First-principles data

Compound & Space group & Method & Result & experimental value \\
\hline
WC-type zirconium monosulfide & - & r2SCAN & bulk modulus B$_{0}$ 147 GPa & - \\
NdTl & Pm-3m, No. 221 & r2SCAN & mean atomic volume 29.3 Å³/atom & volume = 28.49 Å³/atom (diffraction) \\
GdRh$_{2}$ & Fd-3m, No. 227 & r2SCAN & elastic shear modulus 62 GPa; E 165 GPa & - \\
LuYO$_{2}$I$_{2}$ & R3m, No. 160 & r2SCAN+rVV10 & density 6.67 g/cm³; signed distance to the hull of all other phases (positive above) 79 meV atom⁻¹; energy of cohesion 5.84 eV per atom & - \\